1. BaMn2Sb2 (I4/mmm, tetragonal): r2SCANh calculated band gap 1.01 eV; vs expt.: band gap 0.41 eV (tetragonal ThCr2Si2-type, four-probe electrical resistivity)
2. Tl2SeO4 (Pnma): HSEsol (remark: it relaxed far from the starting structure) calculated band gap 4.48 eV
3. Gd4GaSbS9 (Aea2, orthorhombic), on the r2SCAN structure: r2SCAN+U, with Gd³⁺ and U = 5 eV calculated band gap 2.39 eV; vs expt.: band gap 2.41 eV (orthorhombic)
4. rhombohedral Sb2Te3: MS2 calculated band gap 0.32 eV; vs expt.: band gap 0.3 eV (tetradymite, 298 K)